Computed values

compound & space group & case & experiment & method & remark & result \\
\hline
Au3 Cu1 & No. 221 & +1.2% shear strain between [110] and [001] & - & MS1 & doubtful: the k-mesh, or the interpolation on it, may be too coarse & density of states N(E) averaged over approximately E$_{F}$ ± 0.2 eV 0.297 states/eV per atom; average electron speed at the Fermi level 8.176 10⁵ m/s \\
YAl3O6 & R3 & +2.25% uniaxial strain along [0001] & - & HSE & - & computed min. direct gap 7.071 eV; energy relative to the unstrained structure 4.363 meV atom⁻¹; applied uniaxial stress (σ > 0 for tension) 6.494 GPa \\
Cs3 F1 Te1 & No. 221 & - & - & r²SCAN & - & density 4.526 g/cm3; average nearest-neighbor distance ⟨d$_{NN}$⟩ 3.167 Å; unit cell dimension a 5.849 Å; mean distance between the cesium site and the 2 closest atoms 2.924 Å \\
SrCaMn4Ge4 & Cmmm & - & - & HSE & - & enthalpy of formation -0.41 eV per atom \\
F1 Sc1 Se1 & No. 12 & - & - & r2SCAN+D3(BJ) & - & mean first-shell distance ⟨R⟩ for the Sc site 2.166 Å \\
Co1 Cr1 Fe1 Ge1 & No. 216 & - & a = 5.77 Å (295 K, X-ray diffraction) & r²SCAN & doubtful: the cells may be in different spin or electronic states, so their differences needn't come from the stated change & density 8.142 g/cm3; average nearest-neighbor distance ⟨d$_{NN}$⟩ 2.512 Å; unit cell dimension a 5.802 Å; mean distance between the germanium site and the 8 closest atoms 2.512 Å \\
In1 Ir1 Mg1 Zr1 & No. 216 & -1.5% uniaxial strain along [110] & - & r²SCAN & - & lowest q = 0 optical phonon frequency ν$_{opt}$ (minus sign if imaginary) 126.7 cm^-1; average electronic part of the relative permittivity 18.57; long-wavelength refractive index n$_{∞}$ averaged over polarisation directions 4.309 \\
H2 I1 K1 & No. 59 & - & - & HSE06+D3 & - & V/N 29.1 Å³ per atom \\
Bi1 In1 O2 Y6 & No. 225 & - & - & DFT-LDA & - & enthalpy of formation -1.64 eV per atom \\
Ag1 As2 Sc3 Se2 & No. 115 & - & - & GGA-PBEsol & - & lowest q = 0 optical phonon frequency ν$_{opt}$ (minus sign if imaginary) 18.23 cm^-1; average electronic part of the relative permittivity 8.257; long-wavelength refractive index n$_{∞}$ averaged over polarisation directions 2.873 \\
C1 N4 Si2 & No. 41 & +1.5% shear strain between [001] and [100] & - & r2SCAN+D3(BJ)-ATM & - & static dielectric constant κ 6.3 \\
Ca1 O6 Sc2 Zr1 & No. 148 & - & - & r2SCAN+rVV10 & - & average electron effective mass 1.58 m₀ \\